Formula	Space group	Case	Method	Remark	Result	measured
C$_3$H$_{12}$AlN	R3m	-	rVV10	-	formation energy -0.2 eV per atom	-
V$_2$Mn$_2$C$_3$	C2/m	-	r²SCAN	-	volume 10 Å³ per atom	-
ReMn$_2$Ga	Fm$\bar{3}$m	-	r²SCAN	-	volume 12 Å³ per atom	-
CsRbK$_2$Pt$_2$Te$_4$	C2	-1% (010) biaxial strain	PET-OMat-S (machine-learned potential)	-	energy relative to the unstrained cell 1.474 meV/atom; mean in-plane stress, positive in tension -0.659 GPa	-
Sn$_3$Ge$_2$Si$_3$	P3m1	-	r²SCAN	-	density of states within about 0.2 eV of the Fermi level 0.146 states/eV per atom	-
VFe3	I4/mmm	-	PET-OMat-S (machine-learned potential)	-	formation energy 0.0 eV per atom	-
CSe$_2$	P4$_2$/mnm	shear strain of +2.25% between the [110] and [001] directions	HSE06+D3	-	mean distance to the nearest neighbour 1.686 Å; shortest distance from C to its first shell of neighbours 1.686 Å; longest distance from C to its first shell of neighbours 1.686 Å	-
Sr3RuFe2O9	P-3m1	+1% biaxial strain in the (11-20) plane	r²SCAN	-	density of states within about 0.4 eV of the Fermi level 0.183 states/eV per atom; spin polarisation near the Fermi level 15.78 %; largest spin moment on one atom 3.655 μB; energy relative to the unstrained cell 1.789 meV/atom; mean in-plane stress, positive in tension 2.839 GPa	-
BaLi$_4$P$_2$	Cmmm	-	rev-vdW-DF2	-	density of states within about 0.2 eV of the Fermi level 0.157 states/eV per atom	-
KZn₄Bi₃	P4/mmm	-	PET-OMat-S (machine-learned potential)	-	formation energy 0.0 eV per atom	-
Sr$_2$AgO$_2$Cl	R$\bar{3}$m	-	DD-r2SCANH	-	computed band gap 5.3 eV	-
Sr$_4$WSnO$_8$	P4/mmm	-	r²SCAN	-	formation energy -2.7 eV per atom	-
ZrTi2W	P4/mmm	-	WC	-	formation energy 0.0 eV per atom	-
Ca$_2$TeF$_2$	P$\bar{3}$m1	-	vdW-DF2	doubtful	hole mass (harmonic mean over directions) 0.690 m_e	-
Ca2WSeO8	P2/c	-	GGA-PBEsol	-	mean electron effective mass 1.07 electron masses	-
BeZn$_3$Se$_4$	I$\bar{4}$2m	-	GGA-PBEsol	-	formation energy -0.7 eV per atom	-
NiAgB2F8	P-3m1	-	GGA-PBEsol	-	volume 13 Å³ per atom	-
Pt$_5$CuSi	P4/mmm	same cell size and shape as Pt$_5$AgSi	SG4	-	bulk modulus 198 GPa	-
Hf2FeCo6	C2/m	-	WC	-	density of states within about 0.2 eV of the Fermi level 1.310 states/eV per atom; spin polarisation near the Fermi level -50.68 %; largest spin moment on one atom 2.019 μB	-
cubic BaSi$_2$	-	-1.2% (001) biaxial strain	HSE	-	volume 25 Å³ per atom	unstrained BaSi2 (P-3m1): volume 25.20 Å³/atom (diffraction)
InLaGe$_2$O$_7$	C2/m	-	r²SCAN	doubtful	hole mass (harmonic mean over directions) 2.608 m_e	-
CaY$_2$Au$_2$AgIn$_3$	Amm2	-	BEEF-vdW	-	density of states within about 0.4 eV of the Fermi level 0.486 states/eV per atom	-
MgLi$_2$SnS$_4$	I$\bar{4}$2m	-	HSE	-	computed smallest direct gap 3.431 eV	-
Mo3Al	Fm-3m	-	GGA-PBEsol	-	computed band gap 0.0 eV	Mo3Al (Pm-3n): band gap 0 eV (a metal, no gap)
Cd$_2$BiCl	R3m	-	PET-OMAD-S (machine-learned potential)	-	formation energy -0.2 eV per atom	-
ScSbIn$_2$O$_6$	R3	-	MACE-MPA-0 (machine-learned potential)	-	volume 13 Å³ per atom	-
V9O17	P-1	+1.5% biaxial strain in the (001) plane	LAK	doubtful: the cells may differ in a second way, such as a distortion that only some of them made, so their differences needn't come from the stated change	density of states within about 0.4 eV of the Fermi level 0.363 states/eV per atom; largest spin moment on one atom 1.472 μB	-
ZrPd$_8$	I4/mmm	-	r²SCAN	-	density 11.24 g/cm³; mean distance to the nearest neighbour 2.790 Å; lattice constant a 8.383 Å; lattice constant c 3.962 Å; mean distance from the Pd site to its 12 nearest neighbours 2.797 Å	-
CuF2	P42/mnm	-	PBEsol+U	-	density of states within about 0.2 eV of the Fermi level 0.518 states/eV per atom	-
beta-ZrSi	Cmcm	under uniaxial strain of -3% in the [001] direction	OFR2	-	density of states within about 0.2 eV of the Fermi level 0.262 states/eV per atom; mean Fermi velocity 4.979 10⁵ m/s	-
MnFeGe	P6$_3$/mmc	under an applied pressure of 3 GPa	GGA-PBEsol	-	density of states within about 0.2 eV of the Fermi level 0.734 states/eV per atom; spin polarisation near the Fermi level 2.84 %; largest spin moment on one atom 2.232 μB	-
Hf$_2$ZrVMn$_2$Si$_4$	Cm	-	HSE	-	volume 15 Å³ per atom	-